DFT results

Task: estimate the DFT-r2SCAN result for Sr2GeO4 (Fddd, No. 70).
Answer: volume 16.0 Å³ per atom

As measured, AgKSe (P4/nmm) has a volume of 25.84 Å³/atom (diffraction).
Task: estimate the MACE-MPA-0+D3(BJ) (machine-learned potential) result for AgKSe (P4/nmm, No. 129).
Answer: volume 25.0 Å³ per atom

Q: What does PET-MAD-S 1.6 (machine-learned potential) give for BiBaK (P63/mmc, No. 194)?
A: The volume is 40.8 Å³ per atom.

Q: What does r2SCAN+SOC give for Zn6Rh3Ta2Hf (Cmm2, No. 35)?
A: The volume is 15.0 Å³ per atom.

Task: estimate the PET-OMat-S (machine-learned potential) result for Rh8MoTa (Cmmm, No. 65).
Answer: volume 14.6 Å³ per atom

Q: What does DFT-r2SCAN give for Mn3Fe (P63/mmc)?
A: The volume is 10.3 Å³ per atom.

Q: What does DFT-r2SCAN give for Pd4W (I4/m, No. 87)?
A: The volume is 14.9 Å³ per atom.

Q: What does DFT-PBEsol give for GaIn5Zn2Sr2 (Amm2, No. 38)?
A: The volume is 24.3 Å³ per atom.

Task: estimate the PET-OMAD-S+D3(BJ) (machine-learned potential) result for BiTeCl (P63mc, No. 186).
Answer: volume 30.1 Å³ per atom

Q: What does DFT-r2SCAN give for Sc4CuSeS2 (P2/m)?
A: The volume is 18.7 Å³ per atom.

Q: What does MACE-MPA-0+D3(BJ) (machine-learned potential) give for PdSeI2 (P-1, No. 2)?
A: The volume is 29.4 Å³ per atom.

Q: What does DFT-r2SCAN give for AlPdTi (P63/mmc, No. 194)?
A: The volume is 15.2 Å³ per atom.